crystal	symmetry	system	functional	remark	result	experiment
monoclinic MgSr₅S₆	No. 12	uniaxially strained by -2.4% along [010]	DD-r2SCANH	-	calculated band gap Eg 4.22 eV	-
monoclinic AuKRbAs	No. 11	(010) plane strained biaxially by -1.5%	r2SCAN	without LO-TO splitting	highest-frequency Γ mode without LO–TO splitting 210 cm^-1	-
tetragonal ordered ZnS₀.₅Se₀.₅	No. 122	-	Stillinger-Weber (force field)	-	highest Γ-point phonon frequency of the simulation cell 444.2 cm^-1	-
orthorhombic HfSeH₂	No. 31	-	HSE06	-	volume 11.7 Å3/atom	-
rhombohedral ordered In₀.₄Ga₀.₂Al₀.₄P	No. 160	pressure: 1 GPa	r2SCAN	-	lowest zone-center optical phonon frequency (negative if imaginary) 45.95 cm^-1	-
trigonal In₂Ga₂YLa	No. 164	-	TM	-	near-Fermi-level density of states (DOS, window half-width ≈ 0.2 eV) 0.461 states/eV per atom	-
tetragonal Ga₃Y₆Ca₂Si	No. 107	-	SevenNet-l3i5 (machine-learned potential)	doubtful: it relaxed to a cell whose proportions differ from the given one's by over 8%	bulk modulus B 43 GPa	-
cubic inverse perovskite Ca₃SiO	-	-	r2SCAN+rVV10	-	volume 20.5 Å3/atom	Ca3SiO (Pnma): volume = 20.98 Å³/atom (diffraction)